| compound | space group | case | functional | remark | volume [Å³/atom] | lab value |
|---|---|---|---|---|---|---|
| Zn₄Te₂SSe | C2, No. 5 | Amm2 configuration | PET-OMat-S (machine-learned potential) | - | 26 | - |
| CrWN₂ | Pmm2, No. 25 | +2% [010] uniaxial strain | DFT (r2SCAN) | - | 9 | - |
| Pt₆GeSi₂ | P31m, No. 157 | at p = 4 GPa | DFT-PBEsol | - | 14 | - |
| BiGaO₃ | P6₃/mmc, No. 194 | at p = 3 GPa | PET-MAD-S 1.6 (machine-learned potential) | - | 13 | - |
| rock-salt barium sulfide | - | at p = 1 GPa | revTPSS | - | 32 | BaS (Fm-3m) at ambient pressure: volume 32.58 Å³/atom (diffraction) |
| monoclinic zirconia | P2₁/c, No. 14 | at p = 12 GPa | PET-MAD-S 1.6+D3(BJ) (machine-learned potential) | - | 11 | ZrO2 (P21/c) at ambient pressure: volume 11.73 Å³/atom (298 K, diffraction) |
| mercury telluride | P3₂21, No. 154 | - | DFT (r2SCAN) | - | 33 | HgTe (F-43m): volume 33.70 Å³/atom (diffraction) |
| Rb₅Fe₃O₆ | I4̄2d, No. 122 | - | PBE+U | - | 21 | - |
| BaTiO3 | Amm2 | +1.5% uniaxial strain along [001] | rigid-ion Morse (force field) | doubtful | 13 | unstrained BaTiO3 (Amm2): volume 12.87 Å³/atom (diffraction) |
| AlGaHfMoO8 | Cm | +1.2% biaxial strain in the (010) plane | DFT (r2SCAN) | - | 12 | - |
| In2Ga2SeTe3 | Fmm2 | -1.2% biaxial strain in the (001) plane | PET-OMAD-S (machine-learned potential) | - | 27 | - |
| LiPZr₂O₆ | P4/mmm, No. 123 | - | MACE-MPA-0 (machine-learned potential) | - | 14 | - |